formula	symmetry	system	functional	remark	result	measured
antifluorite rubidium sulfide	-	-	DFT (PBEsol)	doubtful	hole effective mass mh* harmonically averaged over directions 2.511 m₀	-
TiSn3S8	Pm, No. 6	+1.6% equibiaxial strain in (001)	PBE+D3(BJ)	-	volume per atom 22 Å³ per atom	-
NbGa3	I4/mmm, No. 139	-	PET-MAD-S 1.6 (machine-learned potential)	-	wavenumber of the lowest-lying optical phonon at the Brillouin zone centre (negative if imaginary) 92.67 1/cm	-
magnesium metasilicate	R32, No. 155	-	DFT (PBEsol)	doubtful	hole effective mass mh* harmonically averaged over directions 2.634 m₀	-
aluminum antimonide	F-43m, No. 216	in the unit cell of GaSb	DFT (r2SCAN)	-	isotropic Poisson ratio (VRH) 0.276; longitudinal acoustic velocity (polycrystalline average) 4.965 km s⁻¹; transverse elastic wave velocity in the polycrystal 2.761 km s⁻¹; elastic Debye temperature θD 298.4 K	unstrained AlSb (F-43m): longitudinal speed of sound 4.85 km/s (298 K), transverse speed of sound 2.84 km/s, Debye temperature 292 K (referred to 0 K); unstrained AlSb (zincblende, F-43m): Poisson's ratio 0.33
TiGe	P63mc, No. 186	in the unit cell of SnGe	DFT (PBE)	-	nearest-neighbor distance averaged over all atoms 2.670 Å; Ti-site bond length averaged over the 4 nearest neighbours 2.686 Å	-
platinum diselenide	-	free-standing 2D crystal	DFT (PBE)	-	average in-plane Young's modulus Y2D 66.16 N/m	-
Nb6AlSiC4	P-6m2, No. 187	shear strain of +4.5% between the [11-20] and [1-100] directions	DFT (PBEsol)	-	mean density of states in a window of roughly ±0.4 eV centred on EF 0.369 states/eV per atom; ΔE vs. the undeformed cell 10.41 meV/atom; τ 5.626 GPa	-
ZnHfO3	R3c, No. 161	-	DFT (PBE)	-	GH 77.20 GPa; modulus of elasticity (Hill average) 200.2 GPa; single-crystal elastic constant C11 287.7 GPa; single-crystal elastic constant C12 126.6 GPa; single-crystal elastic constant C13 105.7 GPa	-
hexagonal titanium diboride	-	-	DFT (PBE)	-	volume per atom 9 Å³ per atom	volume 8.59 Å³/atom (diffraction)
Ta2Nb2CN3	P-6m2, No. 187	-0.8% equibiaxial strain in (0001)	SCAN	doubtful	mean density of states in a window of roughly ±0.2 eV centred on EF 0.373 states/eV per atom	-
Zr3Ge3N8	R3, No. 146	-	SevenNet-l3i5 (machine-learned potential)	doubtful: it relaxed to a cell whose proportions differ from the given one's by over 8%	bulk elastic modulus 120 GPa	-
SnGeSeTe	P4mm, No. 99	-	PET-OMat-S (machine-learned potential)	-	volume per atom 29 Å³ per atom	-
FeCoC2O6	P-1, No. 2	-	DFT (r2SCAN)	-	total magnetic moment per atom 0.0 μ_B/atom	-
CoNi2Al3	P4/mmm, No. 123	-	MEAM (force field)	doubtful: it relaxed to a cell whose proportions differ from the given one's by over 8%	volume per atom 12 Å³ per atom	-
MgCdZn2O4	Amm2, No. 38	-2.4% equibiaxial strain in (001)	PBEsol+D3	-	hole effective mass mh* harmonically averaged over directions 0.507 m₀; ΔE vs. the undeformed cell 8.902 meV/atom; mean in-plane stress (negative in compression) -4.541 GPa	-
Na4Ni2O5	Fddd	-	PBE+U	-	highest spin moment of any atom 1.130 μ_B	-
B1 lead sulfide	-	-	PET-OMat-S (machine-learned potential)	-	GH 26.30 GPa; modulus of elasticity (Hill average) 66.95 GPa; single-crystal elastic constant C11 121.0 GPa; single-crystal elastic constant C12 13.17 GPa; single-crystal elastic constant C44 15.54 GPa; isotropic Poisson ratio (VRH) 0.273	shear modulus 33 GPa (cubic, polycrystal, 293 K), Young's modulus 84 GPa (cubic, polycrystal, 293 K, isotropic average from single-crystal data), C11 127 GPa (galena, single crystal, 298 K), C12 29.8 GPa (300 K), C44 25 GPa (single crystal), Poisson's ratio 0.27 (polycrystal)
TiRuV4W2O20	Pm, No. 6	under uniaxial strain of +1.2% in the [001] direction	DFT (PBE)	-	cell length a 6.843 Å; b 5.477 Å; c-axis length 11.97 Å; volumetric mass density 3.855 g/cm3; nearest-neighbor distance averaged over all atoms 1.754 Å; shortest O nearest-neighbour distance 1.678 Å	-
AlGaHfMoO8	Cm, No. 8	-1.2% equibiaxial strain in (010)	DFT (PBEsol)	doubtful	hole effective mass mh* harmonically averaged over directions 6.913 m₀	-
Ga6PAs5	P3m1, No. 156	-	revPBE+D3	doubtful: it includes the strain energy of another functional's geometry	formation energy -0.4 eV per atom	-
Fe2MnNi	P2/m, No. 10	-	DFT (PBE)	not the ground state	volumetric mass density 8.605 g/cm3; nearest-neighbor distance averaged over all atoms 2.469 Å; cell length a 4.316 Å; b 2.469 Å; c-axis length 4.325 Å; lattice angle β of the conventional cell 109.4 °	-
KLuZr2O6	Pmm2, No. 25	-	DFT (PBE)	-	formation energy -3.1 eV per atom	-
PtNiGe2	Pmc21, No. 26	under uniaxial strain of -3% in the [001] direction	DFT (r2SCAN)	-	mean density of states in a window of roughly ±0.2 eV centred on EF 0.301 states/eV per atom; ΔE vs. the undeformed cell 7.203 meV/atom; uniaxial tensile stress (negative in compression) -5.022 GPa	-